Calculated properties

At the HSE06 level, hafnon (HfSiO₄) shows a theoretical band gap of 7.3 eV. Experimentally, HfSiO4 (amorphous) has a band gap of 6.0 eV.
At the SevenNet-l3i5 (machine-learned potential) level, TaNbC in P3m1, No. 156 shows a formation energy of -0.6 eV/atom.
At the HSE06@PBE level, Ga₂TeSe in R3m, No. 160 shows a theoretical band gap of 1.0 eV. In the lab, GaTe0.5Se0.5 (alloy, monoclinic, C2/m) shows a band gap of 1.8 eV (nanostructure, photoluminescence).
According to r2SCAN, a slab cut parallel to the (110) plane of TaNbTc₂ (about 9 Å thick, with Hf for the outermost Ta) has a work function of 4.5 eV.
According to r2SCAN+D3(BJ), Ga₆AsP₃Sb₂ in P1, No. 1 has a theoretical band gap of 1.0 eV.
According to PBE, a neutral P vacancy (V(P)) (site 3 of 5) in In₃Ga₄P₅As₂ in Cm, No. 8 (28-atom cell, from the pure elements) has a formation energy of 2.5 eV.
At the HSE06 level, Se substituting for Br in a sheet of LiO4Br (1 in 4) shows a theoretical widest gap near the Fermi level of 4.161 eV, a theoretical gap between filled and empty levels of 1.095 eV, a net spin moment of the cell of 1 μB and a largest spin moment on one atom of 0.222 μB.
According to PBE+D3(BJ), InGaSeTe in R3m, No. 160 (remark: doubtful) has a shear modulus (Hill average) of 16.37 GPa, a Young's modulus (Hill average) of 40.67 GPa, an elastic constant C11 of 63.64 GPa, an elastic constant C12 of 18.23 GPa, an elastic constant C13 of 12.31 GPa and an elastic constant C33 of 35.20 GPa.
According to PBEsol, the (11-20) surface of SnGe2SeTe2 in P3m1 (4.2 Å film) has an ionization potential of 4.5 eV.
According to r2SCAN, the (100) surface of HfO2 in P42/nmc (7.1 Å film) has an electron affinity of 1.8 eV. Measurements on HfO2 (phase not stated) find an electron affinity of 2.7 eV.
At the rev-vdW-DF2 level, a 2D form of BP in P6̄m2, No. 187 (2 layers) (remark: doubtful) shows an ionization potential of 5.4 eV.
At the r2SCAN level, MnMoO₄ in P2/c, No. 13 (remark: not the ground state) shows a lattice constant a of 4.547 Å, a lattice constant b of 5.468 Å and a lattice constant c of 4.805 Å.